{"formula": "VRuIr2O8", "sg": "Immm", "xc": "TM", "net magnetic moment [μB/atom]": 0.1}
{"formula": "tetragonal Hf3Si2", "sg": "P4/mbm", "case": "-3% equibiaxial strain in (110)", "xc": "HSE03", "density of states within about 0.2 eV of the Fermi level [states/eV per atom]": 0.565, "energy relative to the unstrained cell [meV/atom]": 30.95, "mean in-plane stress, positive in tension [GPa]": -9.327}
{"formula": "monoclinic CsAgAsCl6", "sg": "C2", "case": "uniaxially strained by +0.5% along [001]", "xc": "GGA-PBEsol", "volume [Å³/atom]": 33}
{"formula": "tetragonal Cd5S3Se2", "sg": "I-4m2", "case": "uniaxially strained by +2% along [001]", "xc": "HSE", "lattice constant a [Å]": 4.201, "lattice constant c [Å]": 30.51, "density [g/cm³]": 5.033, "mean distance to the nearest neighbour [Å]": 2.588, "shortest distance from Cd to its first shell of neighbours [Å]": 2.561, "longest distance from Cd to its first shell of neighbours [Å]": 2.649}
{"formula": "triclinic ZnTaVO6", "sg": "P1", "case": "+2% equibiaxial strain in (001)", "xc": "GGA-PBEsol", "lattice constant a [Å]": 3.813, "lattice constant b [Å]": 5.425, "lattice constant c [Å]": 6.768, "density [g/cm³]": 4.933, "mean distance to the nearest neighbour [Å]": 1.796, "shortest distance from Zn to its first shell of neighbours [Å]": 1.897}
{"formula": "rhombohedral ZnCrF6", "sg": "R-3", "case": "uniaxially strained by +2.4% along [0001], zero transverse strain", "xc": "HISS", "lowest optical phonon at the zone centre (negative if imaginary) [cm⁻¹]": 82.25}
{"formula": "rhombohedral Ba2LaRuO6", "sg": "R-3", "case": "uniaxially strained by +2% along [0001]", "xc": "HSE", "remark": "not the ground state", "computed band gap [eV]": 2.2}
{"formula": "rhombohedral NaGdSe2", "sg": "R-3m", "case": "-0.8% equibiaxial strain in (0001)", "xc": "PBEsol0", "largest spin moment on one atom [μB]": 7.029, "energy relative to the unstrained cell [meV/atom]": 1.053, "mean in-plane stress, positive in tension [GPa]": -0.835}
{"formula": "rhombohedral Ga4AlN4P", "sg": "R3m", "xc": "r²SCAN", "density of states within about 0.2 eV of the Fermi level [states/eV per atom]": 0.063}
{"formula": "cubic SrMg", "sg": "Pm-3m", "xc": "r2SCAN+D3(BJ)+SOC", "density of states within about 0.2 eV of the Fermi level [states/eV per atom]": 0.866, "mean Fermi velocity [10⁵ m/s]": 5.180}
{"formula": "YVO4", "sg": "I41/amd", "xc": "mBEEF", "volume [Å³/atom]": 13, "observed": "volume 13.28 Å³/atom (diffraction)"}
{"formula": "AuAg3", "sg": "P-6m2", "xc": "GGA-PBEsol", "resistivity from phonons at 300 K (in the basal plane) [μΩ cm]": 2.436, "resistivity from phonons at 300 K (along c) [μΩ cm]": 2.936, "electron-phonon coupling constant λ": 0.175, "electrons' mean free path at 300 K [nm]": 35.31}